First-principles data

With HSE06+D3, we obtain for KPd3O5 (Cm) a volume of 16.3 Å^3/atom.
With HSE06+D3, we obtain for cubic RbGeBr3 a volume of 32.2 Å^3/atom. In the lab, RbGeBr3 (Pna21) shows a volume of 34.80 Å³/atom (diffraction).
Calculations on Sr4CaPtIn2 (Fmmm) with r²SCAN yield a volume of 35.3 Å^3/atom.
With PBE, we obtain for V2Si2O7 (C2/m) a volume of 10.9 Å^3/atom.
Calculations on HoTiTa3C5 (R3m) (spin-unpolarized) with PBE yield a volume of 11.7 Å^3/atom.
Calculations on LaMn2AsF4 (Pmmm) with r2SCAN+U yield a volume of 21.3 Å^3/atom.
Calculations on LaCo2Cu3 (P6/mmm) with PBE yield a volume of 15.0 Å^3/atom.
Calculations on ordered HfGe0.5Si0.5 (P-4m2) (spin-unpolarized) with r²SCAN yield a volume of 27.7 Å^3/atom.